First-principles data

| compound | symmetry | case | theory | remark | volume per atom [Å^3/atom] | observed |
|---|---|---|---|---|---|---|
| tetragonal Nb4N3 | - | -0.75% uniaxial strain along [110] | GGA-PBEsol | - | 11.6 | - |
| C10H7Sb3 | P-1 | - | PET-OMat-S+D3(BJ) (machine-learned potential) | doubtful: it relaxed to a cell whose proportions differ from the given one's by over 8% | 14.3 | - |
| Pd4Mg3Al | P4/mmm | P4/mmm order with 50% unlike pairs | mBEEF | - | 15.0 | - |
| BiHgBaRb | F-43m | - | GGA-PBEsol | - | 37.0 | - |
| AlAg6Ni | P4/mmm | - | GGA-PBEsol | - | 15.6 | - |
| Sn2NbS6 | R-3 | - | r²SCAN+D3(BJ) | - | 22.5 | - |
| GeI3 | R-3 | -1.5% biaxial strain in the (10-10) plane | PET-OMAD-S+D3(BJ) (machine-learned potential) | - | 35.9 | - |
| Pd5MnCd4 | P4/mmm | - | GGA-PBEsol | not the ground state | 16.0 | - |
| AlRu2Ta2 | P4/mbm | - | MACE-MPA-0 (machine-learned potential) | - | 16.5 | - |
| HgPbS2 | P4/mmm | - | r²SCAN | - | 23.7 | - |
| AgFr2Cl6 | Fm-3m | at 3 GPa | r²SCAN | - | 27.0 | - |
| Al2CrNb3C2 | P3m1 | - | BEEF-vdW | - | 13.8 | - |
| SrCaNI | P-3m1 | - | HSE | - | 24.8 | - |
| Ge2W | I4/mmm | - | rMS-RPBEl | - | 15.1 | - |
| ordered YAs0.25P0.5Sb0.25 | Imma | Imma order with 62% unlike pairs | r²SCAN | - | 25.2 | - |
| Ba2PbWO6 | C2/m | - | optB88-vdW | - | 16.5 | - |
| HfPbS3 | R-3 | - | r²SCAN | - | 25.2 | HfPbS3 (Pnma): volume 23.40 Å³/atom (diffraction) |
| InCuPtSc | F-43m | - | GGA-PBEsol | - | 16.6 | - |
| Cu2TlRbH4 | F-43m | - | r²SCAN0 | - | 14.1 | - |
| Y4GeBiSe2 | P2/m | - | PET-OMAD-S (machine-learned potential) | - | 25.3 | - |
| PdTe2 | P-3m1 | -3% biaxial strain in the (10-10) plane | LDA | - | 22.8 | unstrained PdTe2 (P-3m1): volume 23.90 Å³/atom (113 K, diffraction) |
| ordered In0.5Ga0.5Bi | I-42d | +2.4% biaxial strain in the (001) plane | r²SCAN | - | 35.9 | - |
| BaCa3S4 | Cmmm | - | BEEF-vdW | - | 26.2 | - |
| Ge4SPoTe2 | Fmm2 | +2.4% biaxial strain in the (001) plane | PET-MAD-S 1.6 (machine-learned potential) | - | 28.1 | - |
| PtCr3N | P-4m2 | - | GGA-PBEsol | - | 11.1 | - |
| ordered Sn1.5Si1.5P4 | Pm | - | r²SCAN | - | 23.6 | - |
| ordered Sn0.4Ge0.6Se | Immm | -3% biaxial strain in the (001) plane | vdW-DF2 | - | 26.9 | - |
| PbSn4 | P-3m1 | - | WC | - | 28.1 | - |
| In5ReLa | P4/mmm | - | GGA-PBEsol | - | 24.0 | - |
| Pd7Rh | Fm-3m | - | GGA-PBEsol | - | 14.4 | - |
| CaMg2CdSe4 | Fmmm | - | HSE | - | 22.7 | - |
| GaCdAgTe2Se | Cc | +1.5% biaxial strain in the (100) plane | r²SCAN | - | 30.7 | - |